crystal	space group	system	experiment	theory	remark	highest zone-center phonon [cm⁻¹]
SiSn	P63mc, no. 186	under biaxial strain of -1% in the (0001) plane	-	hybrid DFT (HSE06)	without LO-TO splitting	364
orthorhombic NiGe	Pnma	+1.6% biaxial strain in the (010) plane	-	MACE-MPA-0 (machine-learned potential)	without LO-TO splitting	247
CdHg3ZnSe5	Imm2	at 4 GPa	-	PET-OMAD-S (machine-learned potential)	without LO-TO splitting	227
BiNO2F6	Cmmm, no. 65	under 6 GPa	-	PBEsol+D3(BJ)	without LO-TO splitting	2353
hexagonal MnPtGa	P63/mmc	-	-	hybrid DFT (HSE06)	without LO-TO splitting	254
TlZnAs3O6	R3, no. 146	-	-	HSE03	without LO-TO splitting	827
BeZn3Te4 (beryllium zinc telluride)	P-43m, no. 215	under biaxial strain of +1.5% in the (001) plane	-	BLYP+D3(BJ)-ATM	without LO-TO splitting	421
SrAg2GaGe (strontium silver gallium germanide)	I4mm, no. 107	-	-	DFT (PBEsol)	without LO-TO splitting	209
intermetallic SrPt2Cu3	P6/mmm, no. 191	-	-	hybrid DFT (HSE06)	without LO-TO splitting	224
IrPS	P213, no. 198	-	-	DFT (PBEsol)	without LO-TO splitting	469
Tl3ClBr2	P-3m1	-	-	DFT (r2SCAN)	without LO-TO splitting	134
KCuO	I4/mmm	-	-	DFT (PBEsol)	without LO-TO splitting	609
Y2SbSe	R-3m, no. 166	-	-	PET-OMat-S (machine-learned potential)	without LO-TO splitting	181
Mg3Cd2HgS6 (magnesium cadmium mercury sulfide)	P3m1, no. 156	-	-	hybrid DFT (HSE06)	without LO-TO splitting	393
rhombohedral KNbO3	R3m	-	highest zone-centre phonon = 600 cm⁻¹ (A1(TO) frequency)	PET-OMAD-S+D3(BJ) (machine-learned potential)	without LO-TO splitting	550
TaV3C4 (tantalum vanadium carbide)	Pm-3m, no. 221	-	-	DFT (PBEsol)	without LO-TO splitting	762